[RPA@r2SCAN] cubic RbCsSe (F-43m, cubic): energy of formation = -1.27 eV per atom
[MS1] trigonal Al₃NPSb (P3m1, trigonal): energy of formation = -0.32 eV per atom
[MACE-MPA-0 (machine-learned potential)] rhombohedral Ge₃Sn₃C₂ (R3m, rhombohedral): energy of formation = 0.46 eV per atom
[SevenNet-l3i5 (machine-learned potential)] K2HfTaO6 (Fm-3m): energy of formation = -2.62 eV per atom
[OFR2] tetragonal IrPt₃Si₂ (P-4m2, tetragonal): energy of formation = -0.73 eV per atom
[MACE-MPA-0 (machine-learned potential)] SrNbO3 (Imma): energy of formation = -2.92 eV per atom
[rev-vdW-DF2] orthorhombic AgSr₂Si (Amm2, orthorhombic): energy of formation = -0.30 eV per atom
[DFT (LDA)] Bi2Cl2I3Br (P1): energy of formation = -0.94 eV per atom
[PET-OMat-S (machine-learned potential)] Li2ZnSiS2Te2 (C2): energy of formation = -0.75 eV per atom
[DFT-HSE06] orthorhombic SnAgNi₂ (Cmcm, orthorhombic) (remark: doubtful: it includes the strain energy of another functional's geometry): energy of formation = -0.06 eV per atom
[DFT (LDA)] cubic GaCoLaCa (F-43m, cubic) (remark: not the ground state; doubtful): energy of formation = -0.11 eV per atom
[rev-vdW-DF2] rhombohedral Ti₃SeS₅ (R3, rhombohedral) (remark: doubtful: it includes the strain energy of another functional's geometry): energy of formation = -1.41 eV per atom
[DFT (LDA)] monoclinic Y₄Te₃SeS₃ (C2, monoclinic) (remark: doubtful: it includes the strain energy of another functional's geometry): energy of formation = -1.75 eV per atom
[DFT-r2SCAN] tetragonal GaMg₂AgS₄ (I-42m, tetragonal): energy of formation = -1.16 eV per atom
[DFT-PBEsol] trigonal RbCsTeF₆ (P3, trigonal): energy of formation = -2.50 eV per atom
[DFT-PBEsol] Sc6AlSn (P4/mmm): energy of formation = -0.37 eV per atom
[PET-OMat-S (machine-learned potential)] rhombohedral Zn₃NiSc₂ (R-3m, rhombohedral): energy of formation = -0.39 eV per atom
[r2SCAN+rVV10] rhombohedral Zn₄HgSSe₄ (R3m, rhombohedral): energy of formation = -0.71 eV per atom
[PET-OMat-S (machine-learned potential)] orthorhombic MgLi₂Br₂Cl₂ (Cmmm, orthorhombic): energy of formation = -1.82 eV per atom
[DFT-HSE06] trigonal NiSbTe (P3m1, trigonal) (remark: doubtful: it includes the strain energy of another functional's geometry): energy of formation = -0.23 eV per atom
[DFT-r2SCAN] hexagonal CdMg₃O₄ (P-6m2, hexagonal): energy of formation = -2.43 eV per atom
[DFT-PBEsol] LuScN2 (C2/m): energy of formation = -1.98 eV per atom
[WC] Sr4Se2BrCl3 (Cm) (remark: doubtful: it includes the strain energy of another functional's geometry): energy of formation = -2.30 eV per atom
[PET-OMat-S (machine-learned potential)] trigonal Sb₂GaN₂As (P3m1, trigonal): energy of formation = 0.39 eV per atom
[DFT-PBEsol] Ti6ZnSn2 (P-62m): energy of formation = -0.27 eV per atom
[optB86b-vdW] monoclinic Ca₂O₂Cl₃ (C2/m, monoclinic) (remark: doubtful: it includes the strain energy of another functional's geometry): energy of formation = -2.10 eV per atom
[r2SCAN+SOC] cubic PdLi₂H₆ (Fm-3m, cubic) (remark: doubtful: it includes the strain energy of another functional's geometry): energy of formation = -0.24 eV per atom
[r2SCAN+D3(BJ)] AuCuIn2Te4 (I-4): energy of formation = -0.29 eV per atom
[MS-PBEl] tetragonal Al₂AgZr (P4/mmm, tetragonal): energy of formation = -0.43 eV per atom
[DFT-PBEsol] monoclinic Al₂CuS₃Br (Cm, monoclinic): energy of formation = -0.95 eV per atom
[DFT-r2SCAN] Heusler Co2MnGa (Fm-3m): energy of formation = -0.25 eV per atom [experiment: formation enthalpy = -120 kJ/mol (powder, 298 K, high-temperature direct synthesis calorimetry)]
[DFT-PBEsol] rhombohedral Sr₂SeTe (R-3m, rhombohedral): energy of formation = -1.90 eV per atom